First-principles data

At the revPBE level, layered LCO shows a lattice parameter along the a axis of 2.869 angstrom and a cell length c of 14.194 angstrom. Experiment gives it a = 2.817, c = 14.045 Å (layered rhombohedral).

At the B3LYP level, CuSO4·5H2O (P-1) shows a lattice parameter along the a axis of 6.006 angstrom, a b-axis length of 6.103 angstrom, a cell length c of 11.216 angstrom, a unit-cell parameter α of 78.06 degrees, a crystallographic angle β of 82.17 degrees and a γ of 73.40 degrees. As measured, CuSO4·5H2O (P-1) has a = 5.968, b = 6.096, c = 10.637 Å (single crystal, 100 K, single-crystal X-ray diffraction, on the paper's own axes).

At the SCAN level, HfAu3 (Pmmn, orthorhombic) shows a heat of formation of -0.62 eV atom⁻¹.

At the r2SCAN with independent particles and HSE06's gap, where absorption reaches 1 per μm level, lanthanum orthophosphate (P21/c, monoclinic) (structure from r2SCAN relaxation) (remark: by direct transitions alone, 0.20 eV above the indirect gap) shows a computed optical gap of 7.69 eV. Experiment gives it an optical gap of 8.0 eV (host exciton creation energy near 10 K).

According to r2SCAN+D3, spinel trinickel tetrasulfide (remark: D3 may have made this false) has a V/N of 14.7 Å³ per atom. In the lab, it shows a volume of 15.10 Å³/atom (diffraction).

At the HSE06 level, LuCd4O(BO3)3 (Cm, monoclinic) shows a heat of formation of -2.10 eV atom⁻¹.

According to revTPSS, rock-salt HfN (Fm-3m) has a V/N of 11.6 Å³ per atom. Experimentally, HfN (Fm-3m) has a volume of 11.53 Å³/atom (diffraction).

At the PBE0 level, HgCl (I4/mmm) (remark: the highest of several in any direction) shows an ωLO(Γ) of 301 cm^-1.

According to rev-vdW-DF2, Tl2CdSnSe4 (I-42m, tetragonal) has a V/N of 28.2 Å³ per atom.

At the vdW-DF2 level, half-Heusler GdPdBi shows an orientation-averaged shear modulus G of 24.5 GPa, an isotropic Young's modulus of 64.5 GPa, a Poisson coefficient ν in the isotropic approximation of 0.319, a second-order elastic constant C11 of 89.4 GPa, a second-order elastic constant C12 of 44.4 GPa and a second-order elastic constant C13 of 44.4 GPa. Measurements on it find a Young's modulus of 102 GPa (half-Heusler, polycrystal, PEM).

According to B3LYP, Cs3Nb2AsSe11 (Cc, monoclinic) (cell and ions relaxed in r2SCAN+rVV10) has a computed smallest direct gap of 2.45 eV.

According to PBEsol, weissbergite (thallium antimony sulfide) (P-1, triclinic) (cell and ions relaxed in r2SCAN+rVV10) (remark: on the structure from r²SCAN+rVV10, of the electrons alone, at long wavelengths) has a refractive index n of 3.29 and a birefringence of 0.647.

At the HSE06+D3 level, perovskite ytterbium ferrite (remark: in its own antiferromagnetic order) shows a magnetic moment of 0.00 μ_B/atom. Measurements on it find a saturation moment per atom of 0.009 μB (orthoferrite, in a saturating field, weak ferromagnetic moment of canted antiferromagnet).

According to r2SCAN+D3, zircon-type holmium orthovanadate has a heat of formation of -3.33 eV atom⁻¹.

According to PBEsol, Reuss's bound, as under hydrostatic pressure, lithium azide (C2/m, monoclinic) has a bulk modulus B0 of 31 GPa. As measured, it has a bulk modulus of 19.1 GPa (equation of state).

According to rev-vdW-DF2, cubic calcium fluoride has a heat of formation of -4.09 eV atom⁻¹. When it is measured, the formation enthalpy is -1219.6 kJ/mol.